[PBE+D3(BJ)] BiVSe4 [P-6m2]: volume = 23.0 Å3/atom
[HSEsol] Al6Se5S, two-dimensional (2D) nanosheet, in-plane strain: +0.5%, biaxial: CBM depth below vacuum = 3.79 eV
[PBE] 10H-ZnS [P63mc]: volume = 20.2 Å3/atom; vs measured: volume = 19.76 Å³/atom (10-layer polytype, diffraction)
[PBE+D3(BJ)] HfS3 [P21/m], +1.5% biaxial strain in the (001) plane (remark: doubtful): εs = 10.9
[optB88-vdW] Li2TaVO6 [R3], uniaxial strain ∥ [0001]: +1%: directionally averaged hole effective mass (harmonic mean) = 2.063 m₀, strain energy = -0.243 meV per atom, longitudinal stress in uniaxial tension (+) or compression (−) = 1.834 GPa
[LDA] CsRbPdIBr5 [Imm2]: calculated Eg (direct) = 0.278 eV
[MACE-MPA-0 (machine-learned potential)] PbZnSe2 [R-3m], at 1 GPa: volume = 23.7 Å3/atom
[PET-OMAD-S (machine-learned potential)] MoCrO6 [Amm2], +3.6% biaxial strain parallel to (001): strain energy = 20.09 meV per atom, average of the two in-plane principal stresses (tension taken as positive) = 6.531 GPa